* orthorhombic Ba1 Cu3 O4 (space group Cmmm): r2SCAN+U+rVV10 mean atomic volume 15 A^3/atom; vs experimental value: volume = 14.80 Å³/atom (diffraction)
* triclinic Ge3 Mg1 O7 (space group P$\bar{1}$): r²SCAN formation energy per atom -2.0 eV per atom
* monoclinic O2 Ti1 (space group C2/m), (110) facet: the study of adsorption in HSE06 (starting from r2SCAN's structures) HSE06 adsorption energy of H$_{2}$O -0.71 eV, HSE06 adsorption energy of NH$_{3}$ -1.01 eV, HSE06 adsorption energy difference (H$_{2}$O minus NH$_{3}$) 0.30 eV
* trigonal ordered AgIn$_{0.5}$Ga$_{0.5}$O$_{2}$ (space group P$\bar{3}$m1): r2SCANh computed band gap 1.6 eV
* monoclinic As36 Ga18 In16 Mn1 Si1 (space group Pm): r2SCAN+rVV10 mean atomic volume 25 A^3/atom
* rhombohedral Mo2 Ni5 O14 Te1 (space group R3): r2SCAN+U+rVV10 density ρ 5.36 g/cm³, energy relative to the most stable decomposition products 81 meV/atom
* tetragonal Hg3 Os4 Zr6 (space group I4/mmm), compare: mixture: PBEsol against the same mixture relaxed again PBEsol energy relative to the mixture of competing phases 14 meV/atom
* triclinic In17 Mo2 O36 Pa1 Tc1 (space group P1): r²SCAN mean atomic volume 12 A^3/atom
* tetragonal Mg1 N4 Ta2 (space group P4$_{1}$22): HSEsol total magnetic moment per atom 0.0 μB per atom
* BeB12H12 (space group C2/c): HSEsol computed band gap 7.0 eV
* rhombohedral Cu1 I1 Te1 Zn1 (space group R3m): r2SCAN+rVV10 mean atomic volume 28 A^3/atom
* BiAuTe (space group P213): r²SCAN mean atomic volume 28 A^3/atom
* orthorhombic Ge2 S3 (space group Pnma): HSE computed band gap 1.0 eV
* C54 TiSi$_{2}$ (space group Fddd), (111) facet: r²SCAN (remark: on (111), next to Si and Ti) H$_{2}$ dissociated-state energy with the fragments next to each other (r2SCAN meta-GGA) -0.20 eV
* orthorhombic Cs1 Cu2 S4 V1 (space group Ama2), (010) facet: r2SCAN+rVV10 semilocal ionization energy 4.14 eV, semilocal EA 2.84 eV
* orthorhombic Al1 Be1 Co1 O4 (space group Pnma), (121) facet, NSP calculation: r²SCAN IP 6.5 eV